Computed values

GaN3Ti4 (space group No. 194) by r²SCAN → enthalpy of formation -1.7 eV per atom
Cu2MgSiSe4 (space group I-42m) by r²SCAN → enthalpy of formation -0.6 eV per atom
S3V (space group No. 11) by r2SCAN+rVV10 → enthalpy of formation -0.8 eV per atom
BaH2O4Sn2 (space group No. 11) by r2SCAN+rVV10 → enthalpy of formation -1.8 eV per atom
CrF6Ni (space group No. 148) by r2SCAN+U → enthalpy of formation -2.5 eV per atom
F7IPb4 (space group No. 63) by r²SCAN → enthalpy of formation -2.3 eV per atom
Li2Mo2O10U (space group No. 2) by r²SCAN → enthalpy of formation -2.5 eV per atom [measured: formation enthalpy -3456 kJ/mol, or -2.388 eV/atom (powder, 298 K, HF solution calorimetry)]
ordered Hg0.25Zn0.75O (space group No. 31) by r²SCAN → enthalpy of formation -1.3 eV per atom
Mg2VO3 (space group Immm) by r2SCAN+U → enthalpy of formation -2.7 eV per atom
As2Cs2Si (space group No. 72) by r2SCAN+rVV10 → enthalpy of formation -0.6 eV per atom
Bi3O11Ru3 (space group No. 201) by r²SCAN → enthalpy of formation -1.2 eV per atom
Mn2S4V (space group No. 2) by r²SCAN → enthalpy of formation -1.1 eV per atom